Relaxed structures from a DFT study of Co on Si's site in Si2CN4 (Aea2)

They can include metastable forms and reference structures, such as a clean host or a free molecule. Learned potentials proposed many of the starting structures, and made any amorphous part.

A periodic cell (C24CoN96Si47, atomic moments summing to 4.4 μB), relaxed in r2SCAN:
168
Lattice="0 -13.9259 0 0 0 -14.5487 10.9346 -6.963 -7.2743" pbc="T T T"
N 10.903 -8.262 -21.589
C 10.874 -7.056 -21.491
N 10.87 -19.784 -21.337
N 10.181 -16.922 -21.025
Si 7.664 -18.065 -19.391
Si 10.377 -16.696 -19.351
Si 8.742 -9.774 -19.405
N 8.362 -8.151 -19.151
C 8.191 -6.957 -19.163
C 10.915 -13.903 -19.052
N 8.014 -5.767 -19.114
N 10.735 -15.092 -18.971
N 7.527 -10.748 -18.656
N 10.258 -10.12 -18.654
N 8.867 -17.103 -18.62
Si 8.716 -16.745 -16.95
Si 7.681 -11.106 -16.979
Si 4.944 -9.786 -16.981
Si 10.412 -9.768 -16.976
Si 5.993 -4.15 -16.971
N 8.332 -15.123 -16.674
C 8.192 -13.927 -16.718
N 8.049 -12.729 -16.7
N 5.307 -8.162 -16.703
N 10.782 -8.144 -16.703
C 5.462 -6.967 -16.735
N 5.615 -5.773 -16.703
N 7.502 -17.722 -16.214
N 10.239 -17.095 -16.216
N 6.165 -10.751 -16.232
N 3.431 -10.16 -16.236
N 8.897 -10.133 -16.231
N 4.777 -3.182 -16.221
Si 6.016 -11.109 -14.555
Si 3.288 -9.793 -14.559
Si 8.741 -9.78 -14.554
Si 7.662 -18.075 -14.542
Si 4.933 -16.744 -14.547
Si 10.399 -16.739 -14.543
Co 0.454 -11.143 -14.549
Si 2.216 -4.168 -14.547
N 5.308 -15.119 -14.284
N 10.775 -15.115 -14.276
C 5.469 -13.925 -14.315
N 5.628 -12.73 -14.284
N 2.894 -8.175 -14.297
N 8.356 -8.16 -14.276
C 2.758 -6.979 -14.318
C 8.198 -6.965 -14.304
N 2.628 -5.782 -14.279
N 8.04 -5.771 -14.269
N 6.148 -17.714 -13.797
N 8.878 -17.097 -13.804
N 2.108 -10.751 -13.773
N 7.532 -10.759 -13.808
N 4.81 -10.128 -13.811
N 10.257 -10.131 -13.804
N 0.691 -3.859 -13.797
N 3.416 -3.176 -13.802
Si 8.724 -16.741 -12.129
Si 2.193 -11.097 -12.108
Si 7.677 -11.105 -12.129
Si 4.939 -9.782 -12.128
Si 10.412 -9.781 -12.127
Si 0.539 -4.144 -12.107
Si 5.994 -4.144 -12.121
Si 3.269 -2.81 -12.127
N 2.895 -15.111 -11.866
C 2.716 -13.919 -11.878
C 8.197 -13.924 -11.881
N 5.303 -8.155 -11.856
N 10.792 -8.159 -11.852
C 5.461 -6.961 -11.883
N 8.35 -15.119 -11.848
N 2.534 -12.729 -11.829
N 8.046 -12.728 -11.85
N 5.617 -5.766 -11.849
N 0.155 -5.75 -11.782
N 7.512 -17.714 -11.377
N 10.245 -17.094 -11.398
N 0.677 -10.717 -11.371
N 6.161 -10.746 -11.382
N 3.43 -10.144 -11.367
N 8.895 -10.136 -11.382
N 2.055 -3.775 -11.373
N 4.783 -3.169 -11.375
Si 7.67 -18.075 -9.701
Si 10.399 -16.757 -9.719
Si 4.94 -16.738 -9.699
Si 0.526 -11.09 -9.698
Si 5.999 -11.1 -9.707
Si 3.268 -9.774 -9.698
Si 8.743 -9.786 -9.705
Si 2.21 -4.136 -9.698
C 0.001 -13.911 -9.464
C 5.471 -13.919 -9.466
C 2.741 -6.954 -9.46
C 8.22 -6.967 -9.46
N 10.799 -15.15 -9.413
N 5.311 -15.113 -9.438
N 0.153 -12.717 -9.436
N 5.629 -12.724 -9.436
N 8.406 -8.158 -9.418
N 2.897 -8.149 -9.431
N 2.586 -5.759 -9.428
N 8.036 -5.776 -9.442
N 2.044 -10.737 -8.95
N 7.512 -10.736 -8.958
N 10.247 -10.191 -8.957
N 4.784 -10.133 -8.955
N 0.694 -3.777 -8.953
N 6.157 -17.707 -8.948
N 8.894 -17.117 -8.949
N 3.425 -3.167 -8.95
Si 8.688 -16.706 -7.281
Si 2.202 -11.1 -7.277
Si 7.665 -11.089 -7.283
Si 10.421 -9.855 -7.283
Si 4.939 -9.773 -7.282
Si 0.536 -4.14 -7.279
Si 5.992 -4.14 -7.272
Si 3.267 -2.809 -7.275
N 8.172 -15.109 -7.117
C 8.118 -13.906 -7.09
N 2.889 -15.113 -7.004
C 2.735 -13.918 -7.038
N 2.58 -12.723 -7.011
N 8.044 -12.707 -7.009
N 5.31 -8.151 -7.012
C -0.001 -6.958 -7.037
C 5.462 -6.956 -7.041
N 0.158 -5.763 -7.012
N 5.611 -5.761 -7.01
N 7.508 -17.717 -6.521
N 0.685 -10.747 -6.531
N 6.157 -10.736 -6.529
N 3.424 -10.129 -6.539
N 8.896 -10.14 -6.532
N 2.053 -3.785 -6.532
N 4.78 -3.165 -6.522
Si 0.537 -11.106 -4.855
Si 6.009 -11.102 -4.855
Si 3.277 -9.779 -4.864
Si 2.207 -4.148 -4.858
Si 4.934 -16.739 -4.845
N 5.305 -15.114 -4.576
C 0.01 -13.926 -4.608
C 5.469 -13.92 -4.613
N 0.163 -12.731 -4.576
N 5.632 -12.726 -4.59
N 2.895 -8.16 -4.584
C 2.741 -6.965 -4.618
N 2.585 -5.77 -4.589
N 6.146 -17.711 -4.097
N 2.074 -10.77 -4.136
N 4.792 -10.132 -4.11
N 0.692 -3.796 -4.107
N 3.418 -3.179 -4.102
Si 2.233 -11.136 -2.46
Si 0.542 -4.174 -2.436
Si 3.262 -2.837 -2.423
C 2.743 -13.951 -2.196
N 2.615 -12.753 -2.185
C 0.023 -6.993 -2.188
N 0.18 -5.8 -2.173
N 2.873 -15.147 -2.143
N 0.697 -10.789 -1.787
N 2.052 -3.816 -1.677

A periodic cell (C24CoN96Si47, charge +2, atomic moments summing to 0.8 μB), relaxed in r2SCAN with forces of up to 0.12 eV/Å left:
168
Lattice="0 -13.9259 0 0 0 -14.5487 10.9346 -6.963 -7.2743" pbc="T T T"
N 10.787 -8.172 -21.604
C 10.827 -6.976 -21.606
N 10.764 -19.681 -21.509
N 10.252 -16.947 -21.08
Si 7.685 -18.053 -19.396
Si 10.425 -16.698 -19.358
Si 8.732 -9.764 -19.396
N 8.359 -8.138 -19.155
C 8.214 -6.941 -19.166
N 10.819 -15.092 -19.086
N 8.078 -5.744 -19.125
N 8.9 -17.075 -18.653
N 7.52 -10.742 -18.658
N 10.254 -10.108 -18.655
Si 8.738 -16.73 -16.968
Si 7.674 -11.101 -16.98
Si 4.956 -9.767 -16.991
Si 10.406 -9.772 -16.972
Si 6.013 -4.138 -16.982
N 8.366 -15.11 -16.696
C 8.207 -13.916 -16.735
N 8.051 -12.722 -16.714
N 5.315 -8.148 -16.702
N 10.778 -8.15 -16.698
C 5.48 -6.954 -16.741
N 5.641 -5.762 -16.714
N 7.524 -17.707 -16.23
N 10.256 -17.091 -16.226
N 6.155 -10.747 -16.235
N 3.441 -10.141 -16.241
N 8.888 -10.13 -16.232
N 4.795 -3.171 -16.23
Si 7.678 -18.07 -14.555
Si 4.951 -16.743 -14.552
Si 6 -11.112 -14.562
Si 8.73 -9.779 -14.556
Si 3.279 -9.749 -14.585
Si 2.217 -4.129 -14.553
Si 10.409 -16.739 -14.548
Co 0.466 -11.142 -14.524
N 5.32 -15.121 -14.279
N 10.774 -15.114 -14.269
C 5.475 -13.927 -14.316
N 5.626 -12.731 -14.292
N 2.867 -8.151 -14.305
N 8.377 -8.153 -14.273
C 2.714 -6.953 -14.328
C 8.214 -6.96 -14.31
N 2.557 -5.762 -14.295
N 8.052 -5.766 -14.285
N 6.163 -17.716 -13.805
N 8.894 -17.102 -13.802
N 2.059 -10.742 -13.821
N 7.505 -10.738 -13.805
N 4.764 -10.151 -13.809
N 10.244 -10.146 -13.805
N 0.701 -3.773 -13.798
N 3.434 -3.174 -13.801
Si 8.729 -16.742 -12.128
Si 2.194 -11.117 -12.116
Si 7.667 -11.107 -12.132
Si 4.929 -9.789 -12.127
Si 10.404 -9.779 -12.132
Si 6.006 -4.153 -12.131
Si 0.539 -4.115 -12.117
Si 3.284 -2.825 -12.124
N 2.912 -15.125 -11.852
C 2.736 -13.938 -11.922
C 8.197 -13.927 -11.892
N 2.55 -12.746 -11.944
N 8.038 -12.732 -11.872
N 5.292 -8.163 -11.882
N 10.768 -8.152 -11.867
C 5.462 -6.969 -11.905
C 10.928 -6.958 -11.884
C 0.016 -6.93 -11.866
N 5.63 -5.777 -11.871
N 0.148 -5.737 -11.861
N 8.359 -15.121 -11.846
N 7.52 -17.722 -11.38
N 10.252 -17.089 -11.376
N 6.151 -10.752 -11.381
N 0.682 -10.749 -11.38
N 3.415 -10.154 -11.378
N 8.89 -10.142 -11.383
N 2.055 -3.779 -11.377
N 4.793 -3.187 -11.376
Si 7.665 -18.084 -9.708
Si 4.945 -16.742 -9.702
Si 10.375 -16.71 -9.711
Si 0.533 -11.103 -9.694
Si 5.994 -11.104 -9.703
Si 3.262 -9.777 -9.7
Si 8.734 -9.784 -9.713
Si 2.208 -4.14 -9.7
C 0.003 -13.92 -9.458
C 5.474 -13.923 -9.466
C 2.732 -6.959 -9.467
C 8.22 -6.968 -9.458
N 5.32 -15.118 -9.441
N 10.724 -15.1 -9.394
N 0.165 -12.726 -9.435
N 5.63 -12.728 -9.43
N 2.885 -8.155 -9.441
N 8.42 -8.155 -9.415
N 2.576 -5.765 -9.436
N 8.034 -5.778 -9.429
N 6.16 -17.714 -8.95
N 8.892 -17.122 -8.953
N 2.047 -10.746 -8.952
N 7.512 -10.736 -8.959
N 10.247 -10.167 -8.958
N 4.778 -10.134 -8.956
N 0.692 -3.778 -8.956
N 3.427 -3.171 -8.957
Si 8.694 -16.706 -7.302
Si 2.204 -11.105 -7.275
Si 7.659 -11.081 -7.284
Si 4.927 -9.775 -7.279
Si 10.397 -9.835 -7.289
Si 0.538 -4.138 -7.28
Si 6.008 -4.147 -7.275
Si 3.278 -2.812 -7.281
N 8.31 -15.095 -7.05
C 8.186 -13.894 -7.057
N 2.916 -15.114 -7.004
C 2.745 -13.921 -7.033
N 2.573 -12.728 -6.999
N 8.056 -12.701 -7.01
N 5.301 -8.153 -7.009
C 0.01 -6.958 -7.032
C 5.474 -6.961 -7.033
N 0.18 -5.766 -7.005
N 5.649 -5.769 -6.994
N 7.53 -17.7 -6.527
N 0.691 -10.744 -6.521
N 6.151 -10.74 -6.533
N 3.415 -10.133 -6.524
N 8.89 -10.128 -6.529
N 2.054 -3.774 -6.534
N 4.793 -3.175 -6.53
Si 4.945 -16.736 -4.856
Si 6.002 -11.1 -4.857
Si 3.265 -9.767 -4.851
Si 2.211 -4.136 -4.859
Si 0.532 -11.108 -4.845
N 5.317 -15.112 -4.588
C 5.474 -13.918 -4.618
N 0.152 -12.726 -4.561
N 5.63 -12.723 -4.587
N 2.872 -8.153 -4.567
C 2.727 -6.956 -4.609
N 2.577 -5.761 -4.585
N 6.168 -17.696 -4.107
N 2.055 -10.757 -4.092
N 4.784 -10.131 -4.112
N 0.695 -3.776 -4.107
N 3.431 -3.174 -4.106
Si 2.242 -11.118 -2.425
Si 0.554 -4.135 -2.439
Si 3.285 -2.816 -2.433
N 2.925 -15.11 -2.168
C 2.719 -13.927 -2.167
C 0.012 -6.952 -2.173
N 0.226 -5.77 -2.158
N 2.5 -12.74 -2.093
N 0.724 -10.663 -1.685
N 2.055 -3.763 -1.677

A periodic cell (C12CoN48Si23, charge +2, net moment 1 μB), relaxed in HSE06 with forces of up to 0.13 eV/Å left:
84
Lattice="10.9346 0 0 5.4673 -6.963 -7.2743 5.4673 6.963 -7.2743" pbc="T T T"
C 10.843 -0.07 -14.388
C 16.421 -0.014 -14.303
N 13.48 1.173 -12.067
C 13.669 -0.013 -11.987
N 13.85 -1.19 -11.881
N 19.256 -1.176 -11.866
C 19.148 0.02 -11.891
N 19.047 1.214 -11.868
Si 7.742 -4.171 -9.721
Si 13.13 -4.18 -9.702
Si 10.44 -2.789 -9.71
Si 15.817 -2.78 -9.72
Si 11.461 2.825 -9.688
Si 16.967 2.804 -9.72
Si 8.744 4.149 -9.69
Si 14.207 4.131 -9.699
N 16.694 1.144 -9.46
N 10.766 -1.175 -9.382
N 16.241 -1.207 -9.362
C 10.941 0.011 -9.441
C 16.473 -0.024 -9.439
N 11.116 1.194 -9.443
N 11.628 -3.782 -8.953
N 8.915 -3.192 -8.96
N 15.712 3.7 -8.956
N 17.152 -3.671 -8.932
N 14.367 -3.226 -8.942
N 7.519 3.192 -8.942
N 12.974 3.197 -8.95
N 10.248 3.789 -8.942
Si 11.488 -4.174 -7.281
Si 8.798 -2.775 -7.309
Si 14.164 -2.775 -7.288
Si 7.683 2.816 -7.273
Si 13.127 2.829 -7.277
Si 15.855 4.032 -7.291
Si 10.414 4.143 -7.266
Co 5.906 -4.18 -7.233
N 5.382 -5.809 -7.071
N 13.738 -1.17 -7.084
C 13.645 0.026 -7.075
N 16.244 5.713 -7.083
N 11.136 -5.793 -7.008
N 8.363 -1.202 -6.986
C 8.175 -0.012 -7.028
N 7.992 1.164 -7.028
N 13.547 1.216 -7.028
N 10.767 5.766 -6.996
N 12.993 -3.774 -6.525
N 7.49 -3.706 -6.537
N 10.243 -3.226 -6.526
N 15.703 -3.02 -6.503
N 6.17 3.166 -6.517
N 11.624 3.169 -6.514
N 8.9 3.762 -6.52
N 14.353 3.792 -6.52
Si 13.167 -4.132 -4.852
Si 10.415 -2.834 -4.853
Si 8.735 4.128 -4.853
Si 7.663 -4.155 -4.812
Si 4.955 -2.753 -4.801
Si 5.994 2.834 -4.833
Si 11.475 2.793 -4.847
Si 14.197 4.175 -4.845
N 10.76 -1.199 -4.63
C 5.474 0.037 -4.552
C 10.938 -0.014 -4.616
N 5.556 1.23 -4.553
N 5.395 -1.16 -4.497
N 11.114 1.173 -4.548
N 6.152 -3.786 -4.102
N 11.641 -3.791 -4.11
N 8.897 -3.207 -4.101
N 3.426 -3.132 -4.098
N 7.515 3.177 -4.096
N 12.997 3.167 -4.095
N 4.789 3.834 -4.109
N 10.253 3.77 -4.094
N 8.471 -1.192 -2.156
C 8.238 -0.018 -2.193
N 8.02 1.16 -2.176
N 2.92 -1.172 -2.136
C 2.682 -0.006 -2.139
N 2.424 1.173 -2.071

A periodic cell (C12CoN48Si23, charge +1), relaxed in HSE06 with forces of up to 0.10 eV/Å left:
84
Lattice="10.9346 0 0 5.4673 -6.963 -7.2743 5.4673 6.963 -7.2743" pbc="T T T"
C 10.848 -0.007 -14.326
C 16.42 -0.015 -14.308
N 13.83 -1.205 -11.858
N 19.283 -1.179 -11.87
C 13.669 -0.02 -11.912
C 19.138 0.012 -11.89
N 13.5 1.167 -11.924
N 18.999 1.202 -11.864
Si 7.711 -4.16 -9.688
Si 13.14 -4.168 -9.706
Si 10.433 -2.809 -9.703
Si 15.858 -2.796 -9.695
Si 11.469 2.81 -9.693
Si 16.947 2.813 -9.713
Si 8.742 4.145 -9.698
Si 14.199 4.136 -9.704
C 10.954 -0.003 -9.457
C 16.406 0.002 -9.458
N 16.581 1.185 -9.45
N 10.817 -1.194 -9.417
N 16.223 -1.184 -9.413
N 11.093 1.186 -9.444
N 11.63 -3.802 -8.952
N 8.914 -3.173 -8.962
N 14.357 -3.194 -8.951
N 7.519 3.18 -8.955
N 15.717 3.766 -8.957
N 17.123 -3.739 -8.934
N 12.982 3.175 -8.945
N 10.254 3.782 -8.949
Si 11.469 -4.169 -7.278
Si 8.746 -2.789 -7.304
Si 14.163 -2.79 -7.3
Si 7.683 2.818 -7.281
Si 13.138 2.826 -7.268
Si 10.412 4.139 -7.27
Si 15.866 4.097 -7.288
Co 5.944 -4.196 -7.24
N 16.25 5.774 -7.075
N 11.114 -5.79 -7.002
N 8.337 -1.191 -7.013
N 13.808 -1.176 -7.023
C 8.183 0 -7.041
C 13.677 0.018 -7.039
N 8.026 1.185 -7.017
N 13.541 1.205 -7.006
N 10.791 5.762 -7.014
N 5.34 -5.751 -6.921
N 7.523 -3.799 -6.551
N 12.986 -3.777 -6.528
N 10.232 -3.207 -6.531
N 15.732 -3.071 -6.539
N 6.17 3.195 -6.527
N 11.629 3.172 -6.513
N 8.899 3.773 -6.522
N 14.361 3.797 -6.521
Si 13.149 -4.137 -4.85
Si 10.402 -2.823 -4.857
Si 6.001 2.833 -4.851
Si 7.671 -4.169 -4.841
Si 4.965 -2.784 -4.815
Si 11.474 2.804 -4.835
Si 8.74 4.131 -4.848
Si 14.201 4.161 -4.838
N 5.358 -1.174 -4.561
N 10.762 -1.192 -4.63
C 5.477 0.02 -4.613
C 10.935 -0.006 -4.622
N 5.594 1.21 -4.612
N 11.107 1.18 -4.562
N 6.163 -3.788 -4.101
N 11.632 -3.775 -4.108
N 3.439 -3.164 -4.108
N 8.89 -3.201 -4.104
N 7.516 3.169 -4.103
N 12.991 3.174 -4.083
N 4.791 3.809 -4.105
N 10.253 3.774 -4.088
N 2.897 -1.191 -2.165
N 8.378 -1.201 -2.158
C 2.735 -0.006 -2.17
C 8.213 -0.014 -2.199
N 8.056 1.173 -2.185
N 2.561 1.181 -2.116

A periodic cell (C12CoN48Si23, charge -1, net moment 4 μB), relaxed in HSE06 with forces of up to 0.15 eV/Å left:
84
Lattice="10.9346 0 0 5.4673 -6.963 -7.2743 5.4673 6.963 -7.2743" pbc="T T T"
C 10.786 -0.113 -14.252
C 16.406 0.025 -14.335
N 13.851 -1.152 -11.851
N 19.326 -1.181 -11.905
C 13.663 0.035 -11.858
C 19.145 0.005 -11.907
N 18.953 1.186 -11.852
N 13.477 1.217 -11.805
Si 7.701 -4.176 -9.736
Si 13.158 -4.134 -9.703
Si 15.911 -2.879 -9.701
Si 10.413 -2.809 -9.709
Si 11.463 2.846 -9.71
Si 16.938 2.765 -9.709
Si 8.702 4.128 -9.669
Si 14.229 4.151 -9.686
N 10.749 -1.164 -9.486
C 16.432 -0.059 -9.472
C 10.935 0.02 -9.494
N 16.57 1.133 -9.489
N 11.118 1.205 -9.453
N 16.294 -1.246 -9.406
N 17.108 -3.897 -9.076
N 11.648 -3.751 -8.951
N 8.909 -3.197 -8.963
N 12.973 3.219 -8.955
N 14.389 -3.209 -8.943
N 7.511 3.118 -8.938
N 15.723 3.714 -8.947
N 10.233 3.786 -8.942
Si 11.482 -4.117 -7.274
Si 8.74 -2.84 -7.282
Si 14.178 -2.755 -7.283
Si 7.696 2.788 -7.26
Si 13.142 2.843 -7.284
Si 15.914 4.085 -7.278
Si 10.402 4.166 -7.277
Co 5.892 -4.225 -7.239
N 13.552 -1.169 -7.226
N 8.378 -1.193 -7.069
C 13.551 0.026 -7.139
N 11.095 -5.75 -7.028
C 8.261 -0.004 -7.048
N 8.159 1.191 -6.975
N 13.531 1.221 -7.015
N 5.491 5.649 -6.993
N 10.783 5.799 -7.047
N 16.108 -5.893 -6.917
N 7.579 -3.789 -6.506
N 12.993 -3.774 -6.522
N 10.276 -3.146 -6.528
N 15.655 -2.918 -6.475
N 6.166 3.078 -6.526
N 11.629 3.207 -6.532
N 8.883 3.818 -6.53
N 14.379 3.787 -6.544
Si 7.668 -4.107 -4.853
Si 13.144 -4.142 -4.851
Si 11.483 2.836 -4.855
Si 14.228 4.149 -4.874
Si 8.745 4.183 -4.852
Si 10.415 -2.807 -4.846
Si 4.9 -2.749 -4.81
Si 6.025 2.812 -4.839
N 10.81 -1.18 -4.58
C 10.957 0.011 -4.624
N 11.103 1.2 -4.621
C 5.451 0.021 -4.462
N 5.679 1.193 -4.534
N 5.222 -1.148 -4.322
N 11.623 -3.795 -4.102
N 6.147 -3.736 -4.104
N 3.4 -3.185 -4.062
N 8.9 -3.15 -4.087
N 7.533 3.21 -4.101
N 13.019 3.174 -4.144
N 4.802 3.788 -4.112
N 10.259 3.808 -4.125
N 2.715 1.162 -2.282
C 2.755 -0.032 -2.205
C 8.24 0.004 -2.183
N 7.995 1.175 -2.227
N 2.802 -1.228 -2.084
N 8.48 -1.17 -2.097

A periodic cell (C12CoN48Si23, charge -2, net moment 3 μB), relaxed in HSE06:
84
Lattice="10.9346 0 0 5.4673 -6.963 -7.2743 5.4673 6.963 -7.2743" pbc="T T T"
C 16.394 0.035 -14.345
C 10.751 -0.158 -14.163
N 19.344 -1.183 -11.922
N 13.855 -1.14 -11.871
C 19.144 0 -11.916
C 13.651 0.045 -11.831
N 18.921 1.175 -11.849
N 13.452 1.22 -11.726
Si 7.688 -4.173 -9.745
Si 13.169 -4.119 -9.703
Si 15.925 -2.891 -9.704
Si 10.412 -2.809 -9.714
Si 16.942 2.769 -9.709
Si 11.47 2.858 -9.724
Si 8.705 4.128 -9.669
Si 14.241 4.158 -9.683
N 10.743 -1.155 -9.515
C 16.422 -0.052 -9.484
C 10.931 0.029 -9.513
N 16.564 1.143 -9.487
N 11.113 1.215 -9.462
N 16.275 -1.236 -9.435
N 17.103 -3.913 -9.137
N 11.657 -3.739 -8.954
N 8.918 -3.21 -8.968
N 12.976 3.228 -8.956
N 14.391 -3.191 -8.948
N 7.518 3.111 -8.938
N 15.735 3.726 -8.943
N 10.238 3.788 -8.941
Si 11.494 -4.103 -7.276
Si 8.74 -2.881 -7.274
Si 14.189 -2.737 -7.279
N 13.483 -1.169 -7.269
Si 7.699 2.763 -7.262
Si 13.139 2.846 -7.286
Si 15.938 4.088 -7.266
Si 10.395 4.17 -7.277
Co 5.851 -4.266 -7.232
C 13.502 0.023 -7.165
N 11.093 -5.741 -7.052
N 8.391 -1.213 -7.093
C 8.281 -0.026 -7.064
N 8.192 1.174 -6.986
N 13.5 1.219 -7.026
N 10.762 5.809 -7.045
N 5.556 5.602 -6.905
N 16.004 -5.963 -6.817
N 14.387 3.778 -6.557
N 7.638 -3.847 -6.496
N 13.005 -3.779 -6.525
N 10.304 -3.121 -6.532
N 15.638 -2.822 -6.467
N 6.164 3.022 -6.532
N 11.63 3.225 -6.534
N 8.876 3.812 -6.536
Si 7.67 -4.104 -4.861
Si 13.15 -4.144 -4.854
Si 11.49 2.853 -4.852
Si 14.245 4.145 -4.89
Si 8.746 4.196 -4.861
Si 10.419 -2.798 -4.846
Si 4.894 -2.727 -4.823
Si 6.035 2.8 -4.838
N 11.101 1.211 -4.653
N 10.805 -1.168 -4.567
C 10.954 0.023 -4.631
N 5.707 1.189 -4.487
C 5.451 0.022 -4.407
N 5.197 -1.138 -4.253
N 13.04 3.169 -4.167
N 11.63 -3.784 -4.103
N 6.152 -3.706 -4.108
N 3.406 -3.202 -4.054
N 8.912 -3.15 -4.079
N 7.54 3.217 -4.104
N 4.813 3.782 -4.118
N 10.259 3.826 -4.141
N 2.726 1.159 -2.311
C 2.759 -0.033 -2.221
C 8.248 0.015 -2.181
N 8.003 1.186 -2.224
N 2.799 -1.231 -2.093
N 8.481 -1.161 -2.1

A periodic cell (C12CoN48Si23, charge -3, net moment 2 μB), relaxed in HSE06 with forces of up to 0.12 eV/Å left:
84
Lattice="10.9346 0 0 5.4673 -6.963 -7.2743 5.4673 6.963 -7.2743" pbc="T T T"
C 16.399 0.043 -14.361
C 10.734 -0.175 -13.937
N 19.38 -1.204 -11.921
N 13.855 -1.116 -11.872
C 19.126 -0.031 -11.92
C 13.635 0.07 -11.855
N 18.827 1.128 -11.852
N 13.428 1.243 -11.769
Si 7.681 -4.181 -9.735
Si 13.187 -4.106 -9.711
Si 15.95 -2.904 -9.676
Si 10.422 -2.82 -9.732
Si 16.935 2.774 -9.71
Si 11.473 2.869 -9.735
Si 8.71 4.112 -9.688
Si 14.236 4.152 -9.692
N 10.765 -1.159 -9.577
C 10.94 0.028 -9.562
C 16.429 -0.049 -9.478
N 11.11 1.216 -9.502
N 16.539 1.153 -9.472
N 16.313 -1.235 -9.442
N 17.103 -3.947 -9.145
N 11.669 -3.741 -8.962
N 8.93 -3.211 -8.984
N 14.387 -3.161 -8.963
N 7.516 3.113 -8.944
N 12.977 3.219 -8.949
N 15.734 3.741 -8.944
N 10.235 3.779 -8.935
Si 11.508 -4.093 -7.281
Si 8.748 -2.862 -7.293
Si 14.207 -2.722 -7.283
N 13.386 -1.186 -7.319
Si 7.706 2.779 -7.267
Si 13.129 2.828 -7.281
Si 15.939 4.099 -7.259
Si 10.392 4.175 -7.275
Co 5.768 -4.397 -7.189
N 8.472 -1.169 -7.163
C 13.433 0.001 -7.186
N 11.091 -5.733 -7.069
C 8.342 0.011 -7.098
N 10.775 5.815 -7.063
N 8.248 1.21 -6.988
N 13.457 1.196 -7.017
N 5.551 5.591 -6.868
N 14.386 3.748 -6.561
N 7.629 -3.773 -6.521
N 13.026 -3.795 -6.533
N 10.321 -3.107 -6.542
N 15.64 -2.676 -6.483
N 6.165 3.003 -6.544
N 11.624 3.23 -6.527
N 8.869 3.843 -6.536
N 5.076 -6 -6.417
Si 13.148 -4.173 -4.862
Si 7.634 -4.074 -4.913
Si 10.412 -2.801 -4.85
Si 4.89 -2.72 -4.854
Si 14.255 4.117 -4.895
Si 8.753 4.223 -4.855
Si 6.056 2.774 -4.849
Si 11.486 2.86 -4.836
N 11.078 1.216 -4.658
N 10.796 -1.165 -4.564
C 10.94 0.027 -4.632
N 5.801 1.152 -4.49
C 5.452 0.008 -4.378
N 5.119 -1.127 -4.195
N 13.049 3.15 -4.172
N 11.631 -3.779 -4.106
N 6.164 -3.642 -4.092
N 3.42 -3.26 -4.06
N 8.91 -3.16 -4.083
N 7.549 3.229 -4.113
N 4.82 3.736 -4.126
N 10.264 3.848 -4.135
N 2.76 1.149 -2.324
C 2.769 -0.044 -2.245
C 8.251 0.019 -2.188
N 8.046 1.2 -2.224
N 2.788 -1.246 -2.133
N 8.442 -1.166 -2.115

A periodic cell (C12CoN48Si23, charge +1, net moment 2 μB), relaxed in HSE06 with forces of up to 0.20 eV/Å left:
84
Lattice="10.9346 0 0 5.4673 -6.963 -7.2743 5.4673 6.963 -7.2743" pbc="T T T"
C 10.766 -0.059 -14.268
C 16.419 -0.01 -14.311
N 13.821 -1.187 -11.851
N 19.299 -1.182 -11.888
C 13.648 -0.004 -11.911
C 19.138 0.006 -11.89
N 13.462 1.181 -11.93
N 18.98 1.193 -11.845
Si 7.722 -4.153 -9.726
Si 13.159 -4.161 -9.706
Si 10.44 -2.808 -9.705
Si 15.876 -2.811 -9.713
Si 11.462 2.815 -9.693
Si 16.941 2.799 -9.709
Si 8.722 4.145 -9.665
Si 14.201 4.139 -9.703
C 10.962 -0.001 -9.466
N 11.099 1.189 -9.455
N 10.829 -1.192 -9.424
N 16.229 -1.195 -9.39
C 16.412 -0.011 -9.444
N 16.587 1.173 -9.438
N 11.646 -3.796 -8.956
N 17.126 -3.784 -9.044
N 8.922 -3.171 -8.97
N 12.974 3.189 -8.952
N 15.71 3.749 -8.955
N 14.373 -3.194 -8.945
N 7.503 3.174 -8.939
N 10.246 3.78 -8.945
Co 6.011 -4.236 -7.303
Si 11.476 -4.167 -7.282
Si 8.778 -2.794 -7.302
Si 14.127 -2.779 -7.301
Si 7.689 2.812 -7.273
Si 13.125 2.84 -7.278
Si 10.408 4.145 -7.27
Si 15.868 4.054 -7.29
N 13.772 -1.164 -7.057
C 13.65 0.031 -7.07
N 5.339 5.717 -7.088
N 11.11 -5.785 -7.011
N 8.388 -1.184 -7.019
C 8.216 0.002 -7.042
N 8.041 1.186 -7.011
N 13.523 1.214 -7.029
N 10.793 5.766 -7.01
N 5.219 -5.814 -6.884
N 7.572 -3.762 -6.526
N 12.995 -3.797 -6.519
N 10.276 -3.178 -6.534
N 15.658 -3.02 -6.472
N 6.173 3.171 -6.519
N 11.621 3.172 -6.52
N 8.891 3.792 -6.525
N 14.364 3.782 -6.53
Si 10.409 -2.815 -4.854
Si 8.744 4.152 -4.851
Si 14.214 4.156 -4.853
Si 7.673 -4.14 -4.844
Si 13.138 -4.146 -4.835
Si 4.918 -2.78 -4.758
Si 6.018 2.839 -4.841
Si 11.481 2.812 -4.841
N 5.321 -1.167 -4.57
N 10.768 -1.184 -4.606
C 5.466 0.027 -4.617
C 10.939 0.003 -4.608
N 5.609 1.21 -4.618
N 11.109 1.189 -4.559
N 6.15 -3.776 -4.102
N 11.623 -3.783 -4.101
N 3.408 -3.178 -4.064
N 8.897 -3.19 -4.098
N 7.532 3.174 -4.103
N 13.02 3.156 -4.128
N 4.805 3.814 -4.111
N 10.262 3.801 -4.113
C 2.748 0.001 -2.162
C 8.23 -0.009 -2.196
N 8.065 1.177 -2.186
N 2.908 -1.185 -2.145
N 8.401 -1.195 -2.149
N 2.582 1.189 -2.12
